Relaxed structures from a DFT study of interstitial Ni in Bi2Se3 (R-3m)

They can include metastable forms and reference structures, such as a clean host or a free molecule. Learned potentials proposed many of the starting structures, and made any amorphous part.

A periodic cell (Bi20NiSe30), relaxed in r2SCAN+rVV10 with forces of up to 0.15 eV/Å left:
51
Lattice="-10.3616 3.5894 0 -4.1447 -4.7858 -9.76 -6.217 -5.9823 9.76" pbc="T T T"
Bi -8.305 -2.417 -7.859
Bi -12.439 -2.426 -7.81
Se -14.51 -3.596 -6.272
Se -10.352 -3.602 -6.273
Se -6.23 -3.579 -6.3
Se -12.448 -0.03 -6.201
Ni -12.437 -0.252 -3.781
Se -14.591 -1.199 -3.634
Se -10.296 -1.201 -3.62
Se -16.594 -4.821 -3.455
Se -12.46 -4.829 -3.509
Se -8.291 -4.809 -3.428
Se -6.229 -1.233 -3.442
Bi -12.437 -2.347 -2.066
Bi -4.125 -2.447 -1.967
Bi -18.672 -6.016 -1.923
Bi -14.515 -5.999 -1.921
Bi -10.384 -5.977 -1.933
Bi -6.245 -6.036 -1.861
Bi -10.378 1.14 -1.943
Bi -8.258 -2.431 -1.837
Se -16.599 -7.188 0.004
Se -12.431 -7.231 -0.005
Se -8.273 -7.184 -0.021
Se -14.532 -3.609 0.033
Se -10.357 -3.603 0.02
Se -6.232 -3.596 -0.015
Se -12.432 -0.034 0.031
Se -8.3 -0.01 0.028
Se -4.143 -0.045 -0.011
Se -10.367 3.553 -0.006
Bi -10.377 -8.413 1.948
Bi -16.547 -4.778 1.932
Bi -12.431 -4.818 1.91
Bi -8.3 -4.795 1.925
Bi -10.365 -1.22 1.926
Bi -2.073 -1.236 1.912
Bi -14.482 -1.23 1.962
Bi -6.215 -1.217 1.95
Se -14.488 -5.997 3.462
Se -10.371 -5.995 3.468
Se -6.208 -5.991 3.494
Se -12.429 -2.414 3.487
Se -8.281 -2.41 3.486
Se -4.137 -2.397 3.488
Se -8.289 -7.29 6.195
Se -14.518 -3.624 6.296
Se -10.37 -3.62 6.304
Se -6.244 -3.615 6.301
Bi -12.443 -4.803 7.848
Bi -8.293 -4.816 7.848

A periodic cell (Bi20NiSe30), relaxed in r2SCAN+rVV10 with forces of up to 0.16 eV/Å left:
51
Lattice="-10.3616 3.5894 0 -4.1447 -4.7858 -9.76 -6.217 -5.9823 9.76" pbc="T T T"
Bi -12.415 -2.421 -7.832
Bi -8.286 -2.446 -7.844
Se -14.51 -3.612 -6.27
Se -10.357 -3.612 -6.264
Se -6.19 -3.631 -6.257
Se -12.423 -0.049 -6.25
Se -16.541 -4.807 -3.495
Se -8.283 -4.824 -3.459
Se -10.389 -1.268 -3.466
Se -14.51 -1.25 -3.478
Se -6.218 -1.216 -3.465
Se -12.413 -4.826 -3.445
Bi -18.678 -5.983 -2.03
Bi -10.363 1.157 -1.965
Bi -14.498 -5.998 -1.911
Bi -6.212 -6.02 -1.897
Bi -12.461 -2.417 -1.915
Bi -8.268 -2.403 -1.921
Bi -4.148 -2.427 -1.929
Bi -10.324 -5.949 -1.843
Se -16.55 -7.216 0.048
Se -12.417 -7.226 0.01
Se -10.349 -3.677 0.004
Se -14.516 -3.63 0.035
Se -6.228 -3.629 0.025
Se -12.451 -0.03 0
Se -8.298 -0.032 0.001
Se -4.173 -0.036 -0.027
Se -10.355 3.565 -0.005
Se -8.269 -7.156 0.074
Bi -10.349 -8.421 1.94
Bi -16.567 -4.866 1.947
Bi -8.319 -4.808 1.942
Bi -14.455 -1.197 1.926
Bi -6.223 -1.229 1.947
Bi -2.053 -1.208 1.927
Bi -12.432 -4.837 1.959
Bi -10.359 -1.201 1.953
Se -14.49 -6.068 3.487
Se -10.373 -6.014 3.512
Se -6.19 -6.001 3.493
Se -12.413 -2.412 3.507
Se -8.31 -2.359 3.502
Se -4.133 -2.398 3.493
Ni -15.783 -2.057 5.663
Se -14.532 -3.889 6.082
Se -6.328 -3.605 6.178
Se -8.31 -7.232 6.256
Se -10.372 -3.624 6.296
Bi -8.294 -4.825 7.832
Bi -12.406 -4.794 7.882

A periodic cell (Bi20NiSe30, charge +2, atomic moments summing to 1.7 μB), relaxed in r2SCAN+rVV10 with forces of up to 0.17 eV/Å left:
51
Lattice="-10.3616 3.5894 0 -4.1447 -4.7858 -9.76 -6.217 -5.9823 9.76" pbc="T T T"
Se -4.148 -4.787 -9.751
Bi -12.418 -2.502 -7.889
Bi -8.289 -2.422 -7.839
Se -14.477 -3.579 -6.272
Se -10.356 -3.597 -6.276
Se -6.204 -3.579 -6.279
Se -12.416 0.149 -6.256
Se -16.603 -4.8 -3.52
Se -12.441 -4.783 -3.514
Se -8.284 -4.785 -3.518
Se -14.52 -1.219 -3.501
Se -10.34 -1.196 -3.499
Se -6.233 -1.227 -3.495
Bi -14.522 -5.972 -1.994
Bi -6.244 -5.997 -1.977
Bi -12.433 -2.386 -1.969
Bi -8.302 -2.434 -1.966
Bi -18.662 -5.969 -1.932
Bi -10.377 -5.97 -1.945
Bi -4.248 -2.443 -1.896
Bi -10.235 1.159 -1.914
Se -16.579 -7.205 -0.026
Se -12.442 -7.164 -0.022
Se -8.3 -7.17 -0.021
Se -14.468 -3.597 0.006
Se -10.351 -3.573 0.006
Se -6.212 -3.605 -0.001
Se -4.141 -0.017 -0.016
Se -12.49 -0.044 0.062
Se -8.275 0.049 0.057
Bi -10.398 -8.422 1.843
Bi -16.544 -4.837 1.811
Bi -12.517 -4.737 1.857
Bi -8.29 -4.743 1.883
Bi -2.044 -1.186 1.945
Bi -14.399 -1.133 1.873
Bi -10.337 -1.222 1.974
Bi -6.162 -1.22 1.963
Se -14.511 -5.972 3.437
Se -6.288 -6.084 3.507
Se -10.357 -5.973 3.525
Se -12.441 -2.399 3.481
Se -8.26 -2.396 3.501
Se -4.11 -2.392 3.505
Ni -8.356 -7.091 4.122
Se -10.359 -3.598 6.234
Se -14.512 -3.621 6.274
Se -6.225 -3.581 6.268
Se -8.275 -7.203 6.441
Bi -12.381 -4.794 7.814
Bi -8.296 -4.68 7.863

A periodic cell (Bi38NiSe57, charge +2, atomic moments summing to 1.8 μB), relaxed in r2SCAN+rVV10:
96
Lattice="-4.1447 9.5717 -9.76 -14.5063 3.5894 0 -4.1447 11.9646 9.76" pbc="T T T"
Bi -6.198 8.385 -7.767
Bi -12.441 11.936 -7.828
Bi -16.589 11.966 -7.828
Bi -8.286 11.979 -7.774
Se -14.517 10.765 -6.272
Se -12.435 14.335 -6.268
Se -16.564 14.37 -6.281
Se -8.31 14.397 -6.268
Se -4.128 7.17 -6.243
Se -10.367 10.778 -6.239
Se -6.193 10.789 -6.247
Se -10.385 5.964 -3.513
Se -6.211 5.975 -3.521
Se -16.567 9.578 -3.487
Se -12.45 9.583 -3.516
Se -8.29 9.574 -3.529
Se -4.121 9.561 -3.52
Se -14.524 13.2 -3.497
Se -10.364 13.202 -3.508
Se -6.208 13.179 -3.523
Se -8.265 16.744 -3.491
Se -16.565 16.758 -3.511
Se -12.431 16.915 -3.467
Bi -8.293 4.773 -1.987
Bi -10.38 8.369 -1.993
Bi -6.217 8.367 -1.992
Bi -12.446 11.991 -1.976
Bi -8.292 11.978 -1.991
Bi -18.657 15.552 -1.98
Bi -12.447 4.783 -1.915
Bi -4.138 4.816 -1.932
Bi -14.495 8.376 -1.931
Bi -16.59 11.966 -1.941
Bi -6.201 15.545 -1.927
Bi -14.534 15.586 -1.945
Bi -10.3 15.572 -1.914
Bi -16.569 19.117 -1.922
Bi -8.267 19.113 -1.922
Bi -12.417 19.15 -1.633
Se -8.287 7.134 -0.063
Se -10.396 10.794 -0.06
Se -6.182 10.797 -0.06
Se -10.353 3.622 0.029
Se -6.217 3.589 -0.001
Se -2.081 3.56 -0.028
Se -12.415 7.189 0
Se -4.152 7.197 -0.003
Se -14.473 10.759 0.022
Se -16.588 14.376 0.001
Se -12.418 14.353 0.027
Se -8.305 14.365 -0.026
Se -18.643 17.931 0
Se -20.756 21.548 -0.021
Se -16.572 21.521 0.003
Se -8.308 21.53 0.001
Se -14.541 17.92 0.06
Se -10.327 17.925 0.059
Se -12.436 21.582 0.063
Bi -8.306 9.566 1.631
Bi -10.34 5.948 1.922
Bi -14.493 5.989 1.916
Bi -6.262 5.955 1.925
Bi -16.596 9.59 1.924
Bi -12.458 9.606 1.921
Bi -4.154 9.6 1.921
Bi -10.422 13.144 1.917
Bi -6.189 13.131 1.945
Bi -14.523 13.175 1.927
Bi -18.641 20.341 1.942
Bi -12.431 16.741 1.99
Bi -8.278 16.727 1.977
Bi -16.572 16.756 1.981
Bi -14.507 20.351 1.992
Se -14.503 8.394 3.472
Se -6.356 8.448 3.465
Se -10.207 8.468 3.473
Se -8.292 11.799 3.467
Se -16.608 11.971 3.476
Se -12.459 11.974 3.492
Se -18.665 15.549 3.511
Se -14.515 15.54 3.523
Se -10.36 15.516 3.508
Se -6.2 15.517 3.497
Se -12.433 19.145 3.53
Se -16.602 19.157 3.52
Ni -8.293 9.567 4.879
Se -10.224 10.695 6.294
Se -6.372 10.678 6.286
Se -14.477 10.765 6.283
Se -16.582 14.343 6.288
Se -12.414 14.32 6.268
Se -8.288 14.382 6.268
Se -18.665 17.937 6.282
Bi -14.49 13.145 7.836
Bi -10.316 13.189 7.834
Bi -6.239 13.197 7.838

A periodic cell (Bi38NiSe57), relaxed in r2SCAN+rVV10:
96
Lattice="-4.1447 9.5717 -9.76 -14.5063 3.5894 0 -4.1447 11.9646 9.76" pbc="T T T"
Se -4.151 9.574 -9.742
Bi -16.591 11.966 -7.804
Bi -12.455 11.958 -7.794
Bi -8.291 11.955 -7.799
Se -4.153 7.175 -6.251
Se -12.435 14.358 -6.255
Se -8.306 14.355 -6.258
Se -14.523 10.763 -6.244
Se -10.369 10.773 -6.24
Se -6.217 10.764 -6.247
Se -16.582 14.36 -6.249
Se -10.365 5.99 -3.464
Se -6.221 5.987 -3.47
Se -16.58 9.582 -3.46
Se -12.432 9.575 -3.465
Se -8.293 9.573 -3.473
Se -4.14 9.571 -3.471
Se -14.509 13.159 -3.461
Se -10.37 13.164 -3.465
Se -6.216 13.164 -3.475
Se -12.447 16.744 -3.457
Se -8.283 16.742 -3.462
Se -16.572 16.751 -3.462
Bi -12.434 4.793 -1.897
Bi -8.293 4.81 -1.907
Bi -4.149 4.819 -1.902
Bi -14.503 8.392 -1.896
Bi -10.356 8.384 -1.908
Bi -6.217 8.391 -1.91
Bi -16.58 11.971 -1.903
Bi -12.424 11.959 -1.904
Bi -8.281 11.965 -1.911
Bi -18.662 15.549 -1.908
Bi -14.527 15.546 -1.912
Bi -10.35 15.55 -1.899
Bi -6.214 15.547 -1.907
Bi -16.603 19.142 -1.891
Bi -12.444 19.138 -1.923
Bi -8.269 19.134 -1.903
Se -10.366 3.597 0.028
Se -2.078 3.586 0.015
Se -12.436 7.185 0.024
Se -8.29 7.194 0.026
Se -4.156 7.195 0.031
Se -14.512 10.777 0.035
Se -10.356 10.77 0.022
Se -6.222 10.773 -0.009
Se -16.595 14.359 0.028
Se -8.291 14.351 0.02
Se -18.661 17.939 0.026
Se -14.523 17.94 0.04
Se -10.367 17.949 0.02
Se -20.738 21.541 0.012
Se -16.582 21.537 0.033
Se -12.438 21.536 0.022
Se -6.224 3.62 0.054
Se -12.419 14.345 0.054
Bi -6.226 5.961 1.913
Bi -10.398 13.174 1.902
Bi -16.567 16.76 1.902
Bi -10.366 20.334 1.95
Bi -14.509 5.983 1.956
Bi -10.361 5.995 1.963
Bi -16.593 9.585 1.965
Bi -12.436 9.578 1.964
Bi -8.266 9.598 2.019
Bi -4.202 9.599 2.021
Bi -6.23 13.094 2.038
Bi -14.54 13.16 1.971
Bi -8.293 16.735 1.957
Bi -12.434 16.758 1.969
Bi -18.671 20.32 1.967
Bi -14.511 20.354 1.959
Se -14.512 8.378 3.512
Se -10.369 8.381 3.53
Se -16.594 11.959 3.535
Se -12.442 11.98 3.503
Se -10.37 15.546 3.504
Se -14.519 15.57 3.505
Se -6.23 15.554 3.534
Se -16.585 19.141 3.498
Se -12.437 19.153 3.517
Se -6.228 8.382 3.641
Se -8.324 11.967 3.653
Se -18.627 15.559 3.653
Ni -6.226 10.81 3.772
Se -14.508 10.77 6.3
Se -10.379 10.778 6.308
Se -6.223 10.775 6.252
Se -16.567 14.357 6.303
Se -12.434 14.367 6.304
Se -8.299 14.379 6.307
Se -18.652 17.967 6.304
Bi -14.497 13.168 7.863
Bi -10.366 13.164 7.855
Bi -6.222 13.199 7.857

A periodic cell (Bi38NiSe57, charge +1, atomic moments summing to 0.9 μB), relaxed in r2SCAN+rVV10 with forces of up to 0.10 eV/Å left:
96
Lattice="-4.1447 9.5717 -9.76 -14.5063 3.5894 0 -4.1447 11.9646 9.76" pbc="T T T"
Se -4.145 9.573 -9.746
Bi -16.586 11.966 -7.805
Bi -12.448 11.955 -7.808
Bi -8.287 11.954 -7.801
Se -12.434 14.352 -6.264
Se -8.303 14.352 -6.26
Se -4.15 7.185 -6.249
Se -14.512 10.769 -6.246
Se -10.363 10.775 -6.245
Se -6.216 10.766 -6.25
Se -16.586 14.354 -6.249
Se -10.366 5.984 -3.48
Se -6.222 5.994 -3.481
Se -16.577 9.582 -3.48
Se -12.431 9.577 -3.485
Se -8.29 9.576 -3.478
Se -4.146 9.574 -3.474
Se -14.506 13.159 -3.485
Se -10.36 13.166 -3.473
Se -6.216 13.156 -3.481
Se -16.579 16.748 -3.474
Se -12.443 16.748 -3.472
Se -8.279 16.75 -3.476
Bi -12.434 4.79 -1.91
Bi -8.296 4.79 -1.933
Bi -4.149 4.806 -1.938
Bi -14.497 8.395 -1.916
Bi -10.364 8.375 -1.929
Bi -6.221 8.389 -1.919
Bi -16.58 11.964 -1.922
Bi -12.435 11.965 -1.932
Bi -8.286 11.964 -1.92
Bi -18.661 15.549 -1.915
Bi -14.52 15.544 -1.943
Bi -6.207 15.544 -1.929
Bi -10.353 15.565 -1.923
Bi -12.493 19.113 -1.882
Bi -8.207 19.106 -1.871
Bi -16.598 19.154 -1.925
Se -10.363 3.588 0.012
Se -6.218 3.605 0.03
Se -2.074 3.602 0.013
Se -12.437 7.181 0.012
Se -8.295 7.182 0.02
Se -4.145 7.181 0.018
Se -14.511 10.776 0.018
Se -10.369 10.77 0.016
Se -6.22 10.774 0.02
Se -16.58 14.362 0.02
Se -12.422 14.355 0.035
Se -8.288 14.363 0.018
Se -18.656 17.947 0.024
Se -14.53 17.935 0.035
Se -10.365 17.949 0.015
Se -20.715 21.532 0.012
Se -16.574 21.534 0.015
Se -12.437 21.534 0.014
Bi -6.226 5.929 1.908
Bi -10.376 5.973 1.948
Bi -8.344 9.546 1.902
Bi -4.118 9.548 1.9
Bi -12.457 9.569 1.95
Bi -10.422 13.19 1.889
Bi -6.228 13.204 1.924
Bi -16.543 16.771 1.914
Bi -10.361 20.341 1.948
Bi -14.509 5.976 1.952
Bi -16.581 9.574 1.965
Bi -14.515 13.162 1.957
Bi -12.425 16.766 1.968
Bi -8.3 16.76 1.955
Bi -18.637 20.339 1.967
Bi -14.499 20.362 1.96
Se -14.512 8.371 3.514
Se -10.378 8.369 3.5
Se -6.222 8.418 3.524
Se -8.284 11.948 3.535
Se -16.582 11.96 3.51
Se -12.437 11.976 3.497
Se -18.676 15.526 3.538
Se -14.511 15.567 3.503
Se -10.368 15.551 3.501
Se -6.22 15.568 3.509
Se -16.572 19.141 3.505
Se -12.433 19.157 3.515
Ni -6.239 10.806 4.064
Se -14.504 10.771 6.277
Se -10.369 10.765 6.292
Se -16.567 14.353 6.29
Se -12.423 14.363 6.284
Se -8.289 14.371 6.289
Se -18.653 17.961 6.288
Se -6.22 10.772 6.396
Bi -14.486 13.169 7.846
Bi -10.354 13.162 7.848
Bi -6.209 13.255 7.887

A periodic cell (Bi38NiSe57, charge +2, atomic moments summing to 1.8 μB), relaxed in r2SCAN+rVV10 with forces of up to 0.15 eV/Å left:
96
Lattice="-4.1447 9.5717 -9.76 -14.5063 3.5894 0 -4.1447 11.9646 9.76" pbc="T T T"
Se -18.606 13.139 -9.692
Bi -6.22 8.362 -7.782
Bi -16.567 11.937 -7.794
Bi -12.432 11.969 -7.837
Bi -8.296 11.969 -7.782
Se -4.141 7.14 -6.281
Se -14.479 10.728 -6.291
Se -10.391 10.78 -6.268
Se -6.215 10.766 -6.255
Se -16.558 14.348 -6.267
Se -12.443 14.354 -6.3
Se -8.294 14.366 -6.268
Se -6.202 5.943 -3.465
Se -16.583 9.607 -3.468
Se -12.447 9.568 -3.454
Se -8.316 9.554 -3.491
Se -4.141 9.572 -3.497
Se -14.498 13.175 -3.463
Se -10.385 13.174 -3.499
Se -6.221 13.169 -3.508
Se -16.552 16.744 -3.5
Se -12.458 16.798 -3.477
Se -8.296 16.796 -3.484
Se -10.359 5.972 -3.445
Bi -6.217 8.362 -1.98
Bi -8.307 11.964 -1.987
Bi -18.644 15.559 -1.984
Bi -10.375 15.583 -1.973
Bi -6.217 15.575 -1.979
Bi -16.574 19.142 -1.971
Bi -12.41 4.761 -1.918
Bi -8.271 4.784 -1.899
Bi -4.09 4.819 -1.914
Bi -14.526 8.409 -1.919
Bi -10.371 8.377 -1.903
Bi -16.568 12.002 -1.921
Bi -12.421 11.971 -1.921
Bi -14.503 15.563 -1.924
Bi -12.452 19.178 -1.93
Bi -8.239 19.169 -1.909
Se -6.218 10.721 -0.073
Se -8.335 14.386 -0.073
Se -18.616 17.98 -0.059
Se -10.406 3.61 -0.024
Se -6.205 3.574 0.003
Se -12.457 7.174 -0.001
Se -8.281 7.223 0.032
Se -4.145 7.184 -0.002
Se -14.516 10.735 -0.031
Se -10.339 10.78 -0.003
Se -12.397 14.347 0.014
Se -16.59 14.382 -0.005
Se -10.344 17.943 0.021
Se -14.523 17.968 0.002
Se -20.735 21.539 -0.017
Se -16.561 21.523 -0.005
Se -2.072 3.643 0.072
Se -12.466 21.513 0.053
Bi -6.24 13.152 1.612
Bi -10.379 5.983 1.918
Bi -6.228 5.956 1.918
Bi -8.273 9.548 1.918
Bi -12.425 9.578 1.9
Bi -4.193 9.555 1.917
Bi -14.521 13.171 1.899
Bi -10.379 13.186 1.917
Bi -8.353 16.729 1.904
Bi -16.593 16.779 1.918
Bi -12.462 16.752 1.909
Bi -18.62 20.312 1.925
Bi -14.492 5.99 1.983
Bi -16.579 9.591 1.973
Bi -14.505 20.339 1.965
Se -12.434 11.98 3.444
Se -6.22 15.384 3.435
Se -18.804 15.641 3.437
Se -14.533 15.551 3.448
Se -14.48 8.4 3.486
Se -10.349 8.384 3.452
Se -6.213 8.351 3.464
Se -16.592 12.011 3.462
Se -8.132 12.068 3.463
Se -10.392 15.566 3.465
Se -16.581 19.144 3.491
Se -12.444 19.123 3.496
Ni -6.229 13.251 4.868
Se -14.495 10.793 6.263
Se -10.353 10.776 6.267
Se -6.213 10.931 6.33
Se -16.555 14.35 6.292
Se -8.129 14.29 6.317
Se -12.409 14.365 6.314
Se -18.812 17.867 6.293
Bi -10.35 13.136 7.838
Bi -14.491 13.162 7.846
Bi -6.191 13.171 8.137

A periodic cell (Bi38NiSe57), relaxed in r2SCAN+rVV10:
96
Lattice="-4.1447 9.5717 -9.76 -14.5063 3.5894 0 -4.1447 11.9646 9.76" pbc="T T T"
Bi -16.582 11.93 -7.865
Bi -8.296 11.943 -7.87
Bi -12.443 11.952 -7.859
Se -4.149 7.17 -6.312
Se -6.213 10.75 -6.323
Se -14.503 10.757 -6.311
Se -10.361 10.759 -6.316
Se -16.574 14.341 -6.321
Se -12.433 14.347 -6.321
Se -8.29 14.335 -6.32
Se -8.382 16.793 -3.652
Se -10.355 5.981 -3.487
Se -6.21 5.979 -3.486
Se -16.58 9.575 -3.485
Se -12.431 9.565 -3.495
Se -8.274 9.573 -3.492
Se -4.14 9.577 -3.489
Se -14.511 13.155 -3.5
Se -10.351 13.168 -3.476
Se -6.208 13.163 -3.522
Se -12.42 16.732 -3.476
Se -16.572 16.764 -3.484
Bi -6.212 15.646 -2.079
Bi -10.339 8.378 -1.954
Bi -12.427 11.955 -1.955
Bi -8.258 11.982 -1.96
Bi -14.504 15.544 -1.958
Bi -18.645 15.575 -1.953
Bi -12.406 19.146 -1.959
Bi -8.251 19.113 -1.988
Bi -12.419 4.784 -1.941
Bi -8.278 4.781 -1.944
Bi -4.134 4.786 -1.942
Bi -14.497 8.382 -1.945
Bi -6.198 8.377 -1.946
Bi -16.573 11.974 -1.941
Bi -10.372 15.536 -1.884
Bi -16.539 19.132 -1.894
Se -12.43 7.143 -0.055
Se -14.53 17.955 -0.053
Se -10.364 3.557 -0.04
Se -6.215 3.582 -0.019
Se -2.067 3.594 -0.01
Se -8.283 7.17 -0.026
Se -4.137 7.172 -0.017
Se -14.504 10.773 -0.023
Se -10.367 10.769 -0.039
Se -6.197 10.757 -0.012
Se -16.574 14.353 -0.022
Se -12.42 14.363 -0.039
Se -8.279 14.358 -0.022
Se -10.347 17.94 -0.028
Se -18.65 17.951 -0.024
Se -20.718 21.516 0
Se -16.585 21.535 -0.023
Se -12.429 21.525 -0.028
Bi -14.507 5.946 1.889
Bi -10.365 5.954 1.891
Bi -6.222 5.97 1.886
Bi -16.582 9.527 1.898
Bi -12.437 9.553 1.881
Bi -8.308 9.564 1.879
Bi -4.166 9.571 1.901
Bi -14.507 13.154 1.934
Bi -10.342 13.161 1.871
Bi -6.224 13.156 1.895
Bi -16.607 16.745 1.883
Bi -12.43 16.742 1.904
Bi -8.284 16.742 1.899
Bi -18.665 20.326 1.897
Bi -14.521 20.332 1.902
Bi -10.364 20.326 1.894
Se -14.493 8.34 3.427
Se -10.362 8.352 3.425
Se -6.238 8.374 3.429
Se -12.42 11.946 3.427
Se -8.291 11.956 3.434
Se -18.656 15.55 3.446
Se -14.493 15.556 3.442
Se -10.368 15.551 3.439
Se -16.574 19.13 3.443
Se -12.434 19.134 3.438
Se -16.579 11.937 3.496
Se -6.219 15.54 3.451
Ni -16.583 11.744 5.953
Se -14.425 10.804 6.112
Se -16.567 14.295 6.174
Se -10.353 10.758 6.281
Se -6.203 10.783 6.266
Se -12.425 14.358 6.27
Se -8.28 14.357 6.271
Se -18.64 17.95 6.277
Bi -14.5 13.134 7.778
Bi -10.346 13.161 7.811
Bi -6.199 13.16 7.814
Se -18.637 15.519 9.716

A periodic cell (Bi38NiSe57), relaxed in r2SCAN+rVV10:
96
Lattice="-4.1447 9.5717 -9.76 -14.5063 3.5894 0 -4.1447 11.9646 9.76" pbc="T T T"
Bi -16.586 11.948 -7.869
Bi -12.444 11.911 -7.858
Bi -8.313 11.969 -7.847
Se -4.144 7.163 -6.319
Se -14.51 10.712 -6.328
Se -10.364 10.772 -6.312
Se -6.229 10.757 -6.319
Se -16.587 14.348 -6.317
Se -8.273 14.346 -6.314
Se -12.464 14.363 -6.293
Ni -13.082 14.698 -4.023
Se -14.487 12.942 -3.674
Se -12.289 16.819 -3.631
Se -10.357 5.982 -3.476
Se -6.222 5.979 -3.482
Se -16.583 9.586 -3.466
Se -12.413 9.551 -3.474
Se -8.295 9.57 -3.485
Se -4.146 9.561 -3.48
Se -10.347 13.164 -3.508
Se -6.214 13.163 -3.492
Se -8.271 16.749 -3.481
Se -16.587 16.775 -3.508
Bi -14.46 15.53 -2.059
Bi -12.428 11.974 -1.978
Bi -18.64 15.568 -1.955
Bi -10.361 15.568 -1.962
Bi -12.421 4.787 -1.933
Bi -8.284 4.79 -1.931
Bi -4.141 4.783 -1.945
Bi -14.503 8.388 -1.936
Bi -10.348 8.377 -1.927
Bi -6.227 8.383 -1.943
Bi -16.615 11.974 -1.889
Bi -8.279 11.975 -1.947
Bi -6.205 15.557 -1.944
Bi -16.567 19.141 -1.947
Bi -8.282 19.147 -1.94
Bi -12.439 19.196 -1.879
Se -12.437 21.493 -0.051
Se -10.363 3.593 -0.009
Se -6.218 3.59 -0.011
Se -2.074 3.583 -0.021
Se -12.436 7.174 -0.01
Se -8.274 7.164 -0.003
Se -4.13 7.19 -0.026
Se -14.501 10.776 -0.027
Se -10.367 10.77 -0.034
Se -6.209 10.757 -0.017
Se -16.592 14.351 -0.006
Se -12.44 14.36 -0.029
Se -8.296 14.36 -0.034
Se -18.64 17.919 -0.033
Se -10.359 17.939 -0.022
Se -14.507 17.968 -0.004
Se -20.726 21.534 -0.02
Se -16.574 21.552 0.001
Bi -14.526 5.969 1.898
Bi -10.408 5.996 1.903
Bi -6.222 6.003 1.935
Bi -16.563 9.569 1.902
Bi -12.437 9.575 1.9
Bi -8.303 9.57 1.897
Bi -4.125 9.589 1.878
Bi -6.236 13.145 1.9
Bi -14.512 13.162 1.894
Bi -10.382 13.157 1.879
Bi -16.585 16.737 1.908
Bi -12.446 16.728 1.885
Bi -8.3 16.73 1.899
Bi -18.665 20.307 1.882
Bi -14.511 20.291 1.903
Bi -10.366 20.317 1.911
Se -14.503 8.371 3.441
Se -10.376 8.379 3.449
Se -6.218 8.381 3.442
Se -16.562 11.953 3.443
Se -12.432 11.964 3.439
Se -8.297 11.962 3.437
Se -14.502 15.547 3.448
Se -10.367 15.542 3.436
Se -6.219 15.543 3.441
Se -18.658 15.556 3.448
Se -16.587 19.127 3.447
Se -12.427 19.12 3.45
Se -14.499 10.777 6.281
Se -10.352 10.779 6.289
Se -6.221 10.777 6.292
Se -16.573 14.363 6.279
Se -12.438 14.364 6.275
Se -8.288 14.359 6.272
Se -18.642 17.953 6.276
Bi -14.5 13.169 7.827
Bi -10.362 13.182 7.816
Bi -6.194 13.176 7.812
Se -4.142 11.958 9.744

A periodic cell (Bi38NiSe57), relaxed in r2SCAN+rVV10:
96
Lattice="-4.1447 9.5717 -9.76 -14.5063 3.5894 0 -4.1447 11.9646 9.76" pbc="T T T"
Bi -12.416 11.983 -7.87
Bi -8.291 11.974 -7.856
Bi -16.562 11.975 -7.821
Se -4.147 7.191 -6.282
Se -14.498 10.782 -6.298
Se -10.366 10.789 -6.291
Se -6.229 10.775 -6.282
Se -16.557 14.349 -6.269
Se -12.419 14.355 -6.292
Se -8.288 14.358 -6.285
Se -6.337 6.028 -3.63
Se -10.371 5.989 -3.503
Se -16.537 9.607 -3.523
Se -12.424 9.585 -3.493
Se -8.268 9.58 -3.477
Se -4.131 9.583 -3.487
Se -14.491 13.173 -3.489
Se -10.357 13.174 -3.498
Se -6.211 13.164 -3.497
Se -16.561 16.75 -3.5
Se -8.286 16.749 -3.496
Se -12.424 16.751 -3.489
Bi -4.159 4.798 -2.065
Bi -8.283 4.782 -1.964
Bi -12.424 4.795 -1.945
Bi -14.499 8.395 -1.936
Bi -10.353 8.375 -1.945
Bi -6.183 8.442 -1.873
Bi -16.561 11.97 -1.933
Bi -12.426 11.977 -1.935
Bi -8.29 11.984 -1.948
Bi -18.625 15.571 -1.948
Bi -14.491 15.558 -1.928
Bi -10.353 15.562 -1.926
Bi -6.218 15.554 -1.931
Bi -16.583 19.144 -1.939
Bi -12.421 19.148 -1.933
Bi -8.287 19.142 -1.945
Se -10.37 3.586 -0.026
Se -6.205 3.59 -0.039
Se -2.034 3.586 0.021
Se -8.279 7.148 -0.039
Se -12.426 7.177 -0.008
Se -4.125 7.228 0.027
Se -6.206 10.727 -0.041
Se -14.498 10.779 0
Se -10.357 10.766 0.001
Se -16.573 14.372 0.007
Se -12.427 14.364 0.009
Se -8.292 14.354 0.002
Se -18.663 17.939 0.002
Se -10.367 17.948 0.004
Se -14.502 17.951 0.011
Se -20.745 21.528 0.001
Se -16.597 21.536 -0.023
Se -12.44 21.547 -0.018
Bi -14.525 5.994 1.917
Bi -10.368 5.966 1.923
Bi -6.209 5.969 1.901
Bi -8.288 9.528 1.913
Bi -4.139 9.546 1.928
Bi -16.577 9.575 1.931
Bi -12.44 9.556 1.929
Bi -10.356 13.102 1.914
Bi -14.506 13.166 1.931
Bi -6.206 13.172 1.95
Bi -16.604 16.75 1.947
Bi -12.483 16.784 1.919
Bi -8.267 16.771 1.909
Bi -18.639 20.348 1.912
Bi -10.376 20.349 1.924
Bi -14.525 20.363 1.914
Se -14.509 8.373 3.491
Se -10.36 8.358 3.479
Se -6.218 8.355 3.479
Se -12.434 11.947 3.484
Se -8.282 11.903 3.462
Se -16.573 11.963 3.494
Se -10.363 15.547 3.471
Se -6.216 15.545 3.483
Se -18.659 15.578 3.505
Se -14.523 15.563 3.492
Se -16.584 19.168 3.485
Se -12.465 19.174 3.475
Ni -9.573 15.95 5.642
Se -8.307 14.133 6.079
Se -12.46 14.334 6.234
Se -10.374 10.737 6.268
Se -14.506 10.755 6.264
Se -6.209 10.784 6.283
Se -16.588 14.361 6.257
Se -18.649 17.962 6.273
Bi -14.507 13.164 7.805
Bi -10.357 13.156 7.775
Bi -6.169 13.178 7.874
Se -4.175 11.985 9.732
